[SevenNet-l3i5 (machine-learned potential)] CaAg [Cmcm]: V/N = 27.4 A^3/atom [measured: volume = 27.22 Å³/atom (diffraction)]
[PET-OMAD-S (machine-learned potential)] MgS₂ [Pa-3], ε_biax = -1% in the (001) plane: V/N = 18.3 A^3/atom
[LAK] Ti₂Ir₂NiCuAl₂ [P-4m2]: DOS near EF (about ±0.2 eV) = 0.709 states/eV per atom
[HSE06+D3(BJ)] TiReS₃Se [P3m1]: DOS near EF (about ±0.2 eV) = 0.341 states/eV per atom, electron spin polarization in an energy window around EF = 83.33 %, largest local magnetic moment (spin contribution) = 0.583 Bohr magnetons
[PET-MAD-S 1.6 (machine-learned potential)] Sr₂RuN₂ [I4/mmm]: formation energy = -0.62 eV per atom
[MACE-MPA-0 (machine-learned potential)] SnHf4O9 [C2]: V/N = 16.3 A^3/atom
[vdW-DF3-opt2] ZrTi₂S₅Se [P3m1]: V/N = 20.4 A^3/atom
[optB88-vdW] KAgPbF₆ [P312]: conduction-band effective mass = 1.01 m0
[PET-MAD-S 1.6 (machine-learned potential)] LiNa₂BiBr₆ [R3]: elastic modulus C44 = 5.02 GPa, νH = 0.266, vL (polycrystal) = 2.315 km s⁻¹, transverse acoustic velocity vT in polycrystalline form = 1.308 km s⁻¹, elastic-constant Debye temperature TD = 137.5 K
[rVV10] BiInSb₂Te₆ [Cm]: V/N = 34.3 A^3/atom
[HISS] Nb₂W₄Mo₃ [P-3m1]: DOS near EF (about ±0.2 eV) = 0.309 states/eV per atom
[BEEF-vdW] Zr₂PdNiZn₂In₂ [P-4m2]: DOS near EF (about ±0.2 eV) = 0.410 states/eV per atom
[HSE06] LaGaOS₂ [Pbcm]: formation energy = -2.07 eV per atom
[PBEsol] Sr₄CoCuAg₂N₂ [I4/mmm]: softest optical mode frequency at q = 0 (negative if unstable) = 15.26 1/cm
[DD-r²SCANH] ZnAlBO4 [I-4]: calculated minimum vertical band gap = 8.318 eV
[HSE06] Be₅Zn [F-43m]: compression modulus = 117 GPa